{"formula": "KGa2Te6Cl9", "sg": "P1", "xc": "r2SCAN+rVV10", "shear modulus [GPa]": 3, "Young's modulus [GPa]": 8}
{"formula": "BiLiS2", "sg": "No. 164", "xc": "r2SCAN+rVV10", "volume [Å³/atom]": 21.6}
{"formula": "IrSi", "sg": "P213", "case": "(210) surface", "experiment": "IrSi (Pnma): work function = 5.08 eV (photoemission in UHV)", "xc": "r²SCAN", "work function [eV]": 5.05}
{"formula": "ScMnN2", "sg": "No. 14", "xc": "r²SCAN", "largest atomic moment [μB]": 3.20, "magnetisation [T]": 0.00, "size of the spin polarisation at Fermi level [%]": 0.00, "lead of parallel spins over the best other order [meV per magnetic atom]": -99}
{"formula": "Mn2NbSn", "sg": "Fm-3m", "case": "(110) surface", "xc": "r²SCAN", "work function [eV]": 4.39}
{"formula": "Ba3Zn3N4", "sg": "Pmmm", "xc": "r²SCAN", "formation energy [eV/atom]": -0.49}
{"formula": "Zr2Sc2O7 (031) surface", "sg": "No. 38", "xc": "r²SCAN", "surface energy [J/m2]": 1.06}
{"formula": "SnZr2O6", "sg": "No. 7", "xc": "r2SCAN+rVV10", "formation energy [eV/atom]": -3.15}
{"formula": "Bi5Ta3", "sg": "No. 11", "xc": "r2SCAN+rVV10", "formation energy [eV/atom]": 0.02}
{"formula": "Ni5Co", "sg": "No. 189", "xc": "r²SCAN", "density [g/cm³]": 9.25, "energy above competing phases [meV/atom]": 35, "cohesive energy [eV/atom]": 4.64, "states at Fermi level [per eV per atom]": 1.21}
{"formula": "Sn2MgY3", "sg": "No. 162", "xc": "r²SCAN", "formation energy [eV/atom]": -0.56}
{"formula": "Nb3TcO10", "sg": "I4/mmm", "xc": "r²SCAN", "bulk modulus [GPa]": 175}
{"formula": "RuCrBa2O6", "sg": "No. 187", "xc": "r²SCAN", "density [g/cm³]": 6.50, "energy above competing phases [meV/atom]": 15, "cohesive energy [eV/atom]": 5.48}
{"formula": "Mn4Ni2Cu2N", "sg": "I4/mmm", "case": "(100) surface", "xc": "r²SCAN", "surface energy [J/m2]": 1.61}
{"formula": "Os3V5B12", "sg": "No. 187", "xc": "r²SCAN", "density [g/cm³]": 9.04, "energy above competing phases [meV/atom]": 52, "cohesive energy [eV/atom]": 6.69, "states at Fermi level [per eV per atom]": 0.30}
{"formula": "Nb2Zn2Te5", "sg": "No. 1", "xc": "r2SCAN+rVV10", "density [g/cm³]": 6.63, "energy above competing phases [meV/atom]": 64, "states at Fermi level [per eV per atom]": 0.17}
{"formula": "CuCdO2", "sg": "P2/c", "xc": "r2SCAN+U", "bulk modulus [GPa]": 146}
{"formula": "B4 magnesium selenide", "xc": "diffusion Monte Carlo on cohesion (with LDA's fixed nodes, against r2SCAN)", "correction by diffusion Monte Carlo to the cohesive energy [eV per atom]": -0.03}
{"formula": "Fe4Nb2Hf2Ge3Si4", "sg": "No. 139", "xc": "r²SCAN", "volume [Å³/atom]": 14.2}
{"formula": "Mn3YO5", "sg": "No. 166", "xc": "r²SCAN", "shear modulus [GPa]": 45, "Young's modulus [GPa]": 123}
{"formula": "W4Sb2Se8S3", "sg": "No. 146", "xc": "optB86b-vdW", "formation energy [eV/atom]": -0.42}
{"formula": "Hf3Fe6H8", "sg": "I41/a", "case": "(112) surface", "xc": "r²SCAN", "surface energy [J/m2]": 1.58}
{"formula": "IrCuO3", "sg": "No. 65", "xc": "r²SCAN", "density [g/cm³]": 8.99, "energy above competing phases [meV/atom]": 138, "cohesive energy [eV/atom]": 4.65, "states at Fermi level [per eV per atom]": 0.48}
{"formula": "NbAlMg2O6", "sg": "No. 146", "xc": "r²SCAN", "bulk modulus [GPa]": 176}
{"formula": "WIn2CuO4", "sg": "No. 1", "xc": "r²SCAN", "remark": "the magnetic order is undecided", "largest atomic moment [μB]": 0.27, "magnetisation [T]": 0.02, "size of the spin polarisation at Fermi level [%]": 45, "lead of parallel spins over the best other order [meV per magnetic atom]": 0.0}
{"formula": "SnZr2O5", "sg": "No. 14", "xc": "r2SCAN+rVV10", "density [g/cm³]": 6.04, "energy above competing phases [meV/atom]": 25, "cohesive energy [eV/atom]": 6.90}
{"formula": "B2N2Se", "sg": "No. 1", "xc": "an estimate of the branch point (r2SCAN)", "height of the branch point above the valence-band top [eV]": 1.20}
{"formula": "CuZn2O3", "sg": "Pm", "xc": "r²SCAN", "magnetic moment [μB/atom]": 0.00}
{"formula": "IrBa3O5", "sg": "No. 58", "xc": "r²SCAN", "largest atomic moment [μB]": 0.44, "magnetisation [T]": 0.08, "size of the spin polarisation at Fermi level [%]": 72, "lead of parallel spins over the best other order [meV per magnetic atom]": 5}
{"formula": "B3NO6", "sg": "No. 1", "case": "start: HSE06", "xc": "G0W0 from HSE06", "least direct gap by G0W0 from HSE06 [eV]": 5.98, "excess of the least direct gap over the band gap by G0W0 from HSE06 [eV]": 0.02}
{"formula": "Ta2Mg2O5", "sg": "No. 2", "xc": "r²SCAN", "formation energy [eV/atom]": -2.74}
{"formula": "Zn4CO", "sg": "No. 1", "xc": "r²SCAN", "formation energy [eV/atom]": -0.45}